Simulation summary

We ran DFT-PBEsol on LaYAl$_{2}$O$_{6}$ (space group P4/mmm, #123) and found that its lattice constant a is 5.275 Å, its lattice constant c is 3.721 Å, its density is 6.060 g/cm³ and its mean distance to the nearest neighbour is 2.015 Å.

When W2MoSi6 (space group C222) (+2.4% biaxial strain in the (001) plane) is calculated with DFT-PBE, the lattice constant a is 4.723 Å, the lattice constant b is 8.190 Å, the lattice constant c is 6.535 Å, the density is 8.305 g/cm³, the mean distance to the nearest neighbour is 2.561 Å and the shortest distance from W to its first shell of neighbours is 2.579 Å.

We ran DFT-PBE on HoNiPb (space group Pnma, #62) and found that its lattice constant a is 7.150 Å, its lattice constant b is 4.545 Å and its lattice constant c is 7.805 Å.

We ran DFT-PBEsol on Ge3Si3N8 (space group R3) (+0.75% uniaxial strain along [0001]) and found that its lattice constant a is 9.359 Å, its lattice constant c is 5.798 Å, its density is 4.691 g/cm³, its mean distance to the nearest neighbour is 1.767 Å, its shortest distance from Si to its first shell of neighbours is 1.737 Å and its longest distance from Si to its first shell of neighbours is 1.786 Å.

We ran DFT-PBE on Pt$_{2}$Pd$_{4}$GeSi$_{2}$ (space group Amm2, #38) and found that its lattice constant a is 3.625 Å, its lattice constant b is 11.02 Å, its lattice constant c is 6.771 Å, its density is 11.60 g/cm³, its mean distance to the nearest neighbour is 2.470 Å and its shortest distance from Pt to its first shell of neighbours is 2.379 Å.

We ran PBE+U on Sr3Ni10O17 (space group C2/m) and found that its lattice constant a is 9.835 Å, its lattice constant b is 5.678 Å, its lattice constant c is 12.82 Å and its β of the conventional cell is 105.4 °.

We ran PBE+U on KNaMn$_{2}$O$_{3}$ (space group P2$_{1}$2$_{1}$2$_{1}$, #19) and found that its lattice constant a is 6.589 Å, its lattice constant b is 6.602 Å and its lattice constant c is 9.928 Å.

We ran DFT (LDA) on Pb$_{2}$Si$_{3}$C$_{3}$Sn$_{2}$ (space group R3m, #160) (at 4 GPa) and found that its lattice constant a is 3.185 Å, its lattice constant c is 57.53 Å, its density is 7.612 g/cm³, its mean distance to the nearest neighbour is 2.220 Å, its shortest distance from C to its first shell of neighbours is 1.822 Å and its longest distance from C to its first shell of neighbours is 2.047 Å.

We ran DFT-PBE on Ge$_{6}$CoNiAs$_{6}$ (space group P2$_{1}$, #4) and found that its lattice constant a is 6.412 Å, its lattice constant b is 6.163 Å, its lattice constant c is 13.74 Å and its β of the conventional cell is 90.30 °.

When V$_{2}$SSe$_{2}$ (space group P-3m1, #164) (at 1 GPa) is calculated with PBE+D3(BJ), the lattice constant a is 3.549 Å, the lattice constant c is 9.749 Å, the density is 4.558 g/cm³, the mean distance to the nearest neighbour is 2.268 Å, the shortest distance from S to its first shell of neighbours is 2.163 Å and the longest distance from S to its first shell of neighbours is 2.163 Å.

When HfSnP2I2 (space group Pm) is calculated with PBE+D3(BJ), the lattice constant a is 6.091 Å, the lattice constant b is 3.874 Å, the lattice constant c is 7.024 Å, the density is 6.142 g/cm³, the mean distance to the nearest neighbour is 2.682 Å and the β of the conventional cell is 91.35 °.

We ran DFT-PBEsol on MoRu (space group P-6m2) (-1.2% biaxial strain in the (0001) plane) and found that its lattice constant a is 2.707 Å, its lattice constant c is 4.433 Å, its density is 11.63 g/cm³, its mean distance to the nearest neighbour is 2.707 Å, its shortest distance from Mo to its first shell of neighbours is 2.707 Å and its longest distance from Mo to its first shell of neighbours is 2.712 Å.

As measured, unstrained Th3Al2 (P4/mbm) has a density of 8.945 g/cm³ (X-ray density). As measured, unstrained Th3Al2 (U3Si2 type, P4/mbm) has a = 8.125, c = 4.217 Å. When Th3Al2 (space group P4/mbm) (+3% biaxial strain in the (001) plane) is calculated with DFT (r2SCAN), the lattice constant a is 8.853 Å, the lattice constant c is 3.620 Å, the density is 8.779 g/cm³, the mean distance to the nearest neighbour is 3.092 Å, the shortest distance from Th to its first shell of neighbours is 3.152 Å and the strain normal to the (001) plane is -2.951 %.

We ran DFT (r2SCAN) on BeSnCTe (space group I2$_{1}$2$_{1}$2$_{1}$, #24) (at 3 GPa) and found that its lattice constant a is 5.101 Å, its lattice constant b is 5.179 Å, its lattice constant c is 11.35 Å, its density is 5.920 g/cm³, its mean distance to the nearest neighbour is 2.133 Å and its shortest distance from Te to its first shell of neighbours is 2.616 Å.

We ran DFT-PBE on Na$_{2}$TaNbO$_{6}$ (space group R3, #146) (biaxially strained by +1.5% in the (0001) plane) and found that its lattice constant a is 5.463 Å, its lattice constant c is 15.79 Å, its density is 5.076 g/cm³, its mean distance to the nearest neighbour is 2.020 Å, its shortest distance from Na to its first shell of neighbours is 2.415 Å and its longest distance from Na to its first shell of neighbours is 2.546 Å.

We ran PBE+U on Rb6NiGe2O8 (space group P-1) and found that its lattice constant a is 6.683 Å, its lattice constant b is 7.126 Å and its lattice constant c is 8.086 Å.

When Pb$_{2}$HfSnO$_{6}$ (space group P4/mmm, #123) is calculated with DFT-PBEsol, the lattice constant a is 4.105 Å, the lattice constant c is 8.136 Å, the density is 9.780 g/cm³ and the mean distance to the nearest neighbour is 2.207 Å.

We ran DFT-PBEsol on Fe2Co3PtNi6 (space group Pm) (-2% biaxial strain in the (010) plane) and found that its lattice constant a is 4.889 Å, its lattice constant b is 3.599 Å, its lattice constant c is 7.728 Å, its density is 10.73 g/cm³, its mean distance to the nearest neighbour is 2.395 Å and its shortest distance from Co to its first shell of neighbours is 2.370 Å.

We ran DFT-PBE on Cr3Mn3Zn2C2 (space group P-4m2) (-0.75% biaxial strain in the (110) plane) and found that its lattice constant a is 3.878 Å, its lattice constant c is 7.664 Å, its density is 6.853 g/cm³, its mean distance to the nearest neighbour is 2.085 Å, its shortest distance from Mn to its first shell of neighbours is 1.913 Å and its longest distance from Mn to its first shell of neighbours is 1.939 Å.

When Ta3VO10 (space group Pm) (+2.4% biaxial strain in the (001) plane) is calculated with DFT (LDA), the lattice constant a is 3.940 Å, the lattice constant b is 3.843 Å, the lattice constant c is 12.38 Å, the density is 6.677 g/cm³, the mean distance to the nearest neighbour is 1.838 Å and the shortest distance from Ta to its first shell of neighbours is 1.820 Å.

We ran DFT-PBE on AsTe (space group Fm-3m, #225) (+1.6% uniaxial deformation along [111]) and found that its lattice constant a is 5.929 Å, its density is 6.456 g/cm³, its mean distance to the nearest neighbour is 2.964 Å, its shortest distance from As to its first shell of neighbours is 2.964 Å, its longest distance from As to its first shell of neighbours is 2.964 Å and its mean transverse strain is -0.658 %.

We ran DFT (r2SCAN) on Y$_{3}$TiO$_{6}$ (space group P-62m, #189) (biaxially strained by +1.5% in the (0001) plane) and found that its lattice constant a is 6.931 Å, its lattice constant c is 4.189 Å, its density is 3.912 g/cm³, its mean distance to the nearest neighbour is 2.067 Å, its shortest distance from Ti to its first shell of neighbours is 1.900 Å and its longest distance from Ti to its first shell of neighbours is 2.094 Å.

When HfZrCo6B (space group P4mm) is calculated with DFT-PBE, the lattice constant a is 3.849 Å, the lattice constant c is 7.343 Å, the density is 9.682 g/cm³, the mean distance to the nearest neighbour is 2.231 Å, the shortest distance from B to its first shell of neighbours is 1.925 Å and the longest distance from B to its first shell of neighbours is 1.977 Å.

When unstrained AgAlO2 (P63/mmc) is measured, a = 2.896, c = 12.219 Å (diffraction). When 2H-AgAlO$_{2}$ (biaxially strained by +4.5% in the (0001) plane) is calculated with DFT-PBEsol, the lattice constant a is 3.012 Å, the lattice constant c is 12.02 Å, the density is 5.871 g/cm³, the mean distance to the nearest neighbour is 1.997 Å, the shortest distance from Al to its first shell of neighbours is 1.968 Å and the longest distance from Al to its first shell of neighbours is 1.968 Å.